Calculated properties

ordered Ga$_{0.5}$Al$_{0.5}$Bi (P$\bar{4}$m2) by DFT-PBE -> density 6.388 g/cm³, mean distance to the nearest neighbour 2.789 Å, lattice constant a 4.566 Å, lattice constant c 6.419 Å, mean distance from the Bi site to its 4 nearest neighbours 2.790 Å
HfPdSe$_{4}$ (P2/m) by rev-vdW-DF2 -> density 7.329 g/cm³, mean distance to the nearest neighbour 2.588 Å, lattice constant a 5.886 Å, lattice constant b 3.753 Å, lattice constant c 6.165 Å, β of the conventional cell 91.68 °
Co$_{2}$Fe (I4/mmm) by DFT-PBE -> density 8.592 g/cm³, mean distance to the nearest neighbour 2.458 Å, lattice constant a 2.495 Å, lattice constant c 10.79 Å, mean distance from the Fe site to its 12 nearest neighbours 2.538 Å
Cd2Ta2O7 (Fd-3m), +1% uniaxial strain along [110] by DFT-PBEsol -> density 8.229 g/cm³, mean distance to the nearest neighbour 2.046 Å, shortest distance from Cd to its first shell of neighbours 2.247 Å, longest distance from Cd to its first shell of neighbours 2.261 Å, mean transverse strain -0.272 %
cubic perovskite PbMoO$_{3}$ by DFT-PBEsol -> density 9.286 g/cm³, mean distance to the nearest neighbour 2.152 Å, lattice constant a 3.975 Å, mean distance from the Pb site to its 12 nearest neighbours 2.811 Å; vs observed: a = 3.999 Å (neutron powder diffraction at room temperature)
HfSn$_{3}$S$_{8}$ (P2/m) by PBE+D3(BJ) -> density 4.890 g/cm³, mean distance to the nearest neighbour 2.565 Å, lattice constant a 6.353 Å, lattice constant b 3.645 Å, lattice constant c 11.60 Å, β of the conventional cell 90.80 °
rock-salt YN (Fm-3m) by DFT-PBE -> density 5.790 g/cm³, mean distance to the nearest neighbour 2.453 Å, lattice constant a 4.906 Å, mean distance from the Y site to its 6 nearest neighbours 2.453 Å; vs observed: density = 5.89 g/cm³ (X-ray density), a = 4.88 Å (X-ray diffraction)
H$_{3}$GaO$_{3}$ (P2$_{1}$/c) by PBE+D3(BJ) -> density 3.639 g/cm³, mean distance to the nearest neighbour 1.130 Å, lattice constant a 4.762 Å, lattice constant b 8.992 Å, lattice constant c 5.266 Å, β of the conventional cell 102.2 °; vs observed: H3GaO3 (phase not stated): density = 3.8 g/cm³
VS$_{2}$ (P$\bar{3}$m1) by PBE+D3(BJ) -> density 3.982 g/cm³, mean distance to the nearest neighbour 2.332 Å, lattice constant a 3.139 Å, lattice constant c 5.623 Å, mean distance from the V site to its 6 nearest neighbours 2.332 Å; vs observed: a = 3.221, c = 5.755 Å (octahedral coordination)
Ni3Cu3Al2 (R-3m) by DFT-PBE -> density 7.317 g/cm³, mean distance to the nearest neighbour 2.480 Å, lattice constant a 4.058 Å, lattice constant c 20.08 Å, mean distance from the Al site to its 14 nearest neighbours 2.659 Å
TiRuSi2 (P4/mmm) by DFT-PBE -> density 6.210 g/cm³, mean distance to the nearest neighbour 2.660 Å, lattice constant a 3.885 Å, lattice constant c 3.633 Å, mean distance from the Ru site to its 12 nearest neighbours 2.689 Å
PbGeBiAs (R3m) by rev-vdW-DF2 -> density 8.080 g/cm³, mean distance to the nearest neighbour 2.676 Å, lattice constant a 3.655 Å, lattice constant c 30.05 Å, mean distance from the Bi site to its first shell of neighbours 2.848 Å
rutile GeO$_{2}$ by DFT-PBEsol -> density 6.106 g/cm³, mean distance to the nearest neighbour 1.890 Å, lattice constant a 4.435 Å, lattice constant c 2.893 Å, mean distance from the Ge site to its 6 nearest neighbours 1.900 Å; vs observed: density = 6.279 g/cm³ (rutile structure, 298 K), a = 4.395, c = 2.852 Å (argutite (tetragonal))
NbTi$_{3}$Si$_{4}$ (Pmmm) by DFT-PBEsol -> density 4.997 g/cm³, mean distance to the nearest neighbour 2.585 Å, lattice constant a 3.549 Å, lattice constant b 4.314 Å, lattice constant c 7.571 Å, mean distance from the Nb site to its 12 nearest neighbours 2.765 Å
Ni$_{2}$Si$_{3}$ (P$\bar{3}$m1) by DFT-PBE -> density 5.190 g/cm³, mean distance to the nearest neighbour 2.344 Å, lattice constant a 3.843 Å, lattice constant c 5.044 Å, mean distance from the Ni site to its 7 nearest neighbours 2.383 Å
TaSiGe$_{2}$ (P$\bar{4}$m2) by DFT-PBEsol -> density 6.352 g/cm³, mean distance to the nearest neighbour 2.446 Å, lattice constant a 3.898 Å, lattice constant c 6.096 Å, mean distance from the Ta site to its 4 nearest neighbours 2.534 Å
Sn8S7Se (P2/m) by DFT (r2SCAN) -> density 5.243 g/cm³, mean distance to the nearest neighbour 2.904 Å, lattice constant a 7.145 Å, lattice constant b 4.124 Å, lattice constant c 13.68 Å, β of the conventional cell 99.97 °
NbSbI (P3m1) by PBE+D3(BJ) -> density 7.470 g/cm³, mean distance to the nearest neighbour 2.811 Å, lattice constant a 3.623 Å, lattice constant c 6.679 Å, mean distance from the Sb site to its 3 nearest neighbours 2.807 Å
Nb$_{2}$O$_{5}$ (I4/mmm) by DFT (LDA) -> density 3.414 g/cm³, mean distance to the nearest neighbour 1.895 Å, lattice constant a 5.196 Å, lattice constant c 9.576 Å, mean distance from the Nb site to its 5 nearest neighbours 1.902 Å; vs observed: Nb2O5 (phase not stated): density = 4.47 g/cm³ (given as specific gravity)
Pt3Zn3AlGe (Amm2) by DFT-PBE -> density 12.05 g/cm³, mean distance to the nearest neighbour 2.612 Å, lattice constant a 3.908 Å, lattice constant b 8.051 Å, lattice constant c 7.717 Å, mean distance from the Ge site to its 10 nearest neighbours 2.773 Å
In$_{5}$P$_{2}$As$_{2}$Sb (I$\bar{4}$m2) by DFT-PBEsol -> density 5.343 g/cm³, mean distance to the nearest neighbour 2.619 Å, lattice constant a 4.319 Å, lattice constant c 30.25 Å, mean distance from the In site to its 4 nearest neighbours 2.638 Å
PbO (Pmn2$_{1}$) by rev-vdW-DF2 -> density 9.720 g/cm³, mean distance to the nearest neighbour 2.250 Å, lattice constant a 3.528 Å, lattice constant b 6.054 Å, mean distance from the Pb site to its 3 nearest neighbours 2.358 Å; vs observed: PbO (tetragonal, P4/nmm): density = 9.355 g/cm³
NaLiMn4S8 (F-43m), +0.5% biaxial strain in the (110) plane by DFT-PBEsol -> density 3.451 g/cm³, mean distance to the nearest neighbour 2.336 Å, shortest distance from Na to its first shell of neighbours 2.469 Å, longest distance from Na to its first shell of neighbours 2.477 Å, strain normal to the (110) plane -0.600 %
Mn$_{4}$CoP (P4/mcc) by DFT-PBE (remark: doubtful) -> density 7.897 g/cm³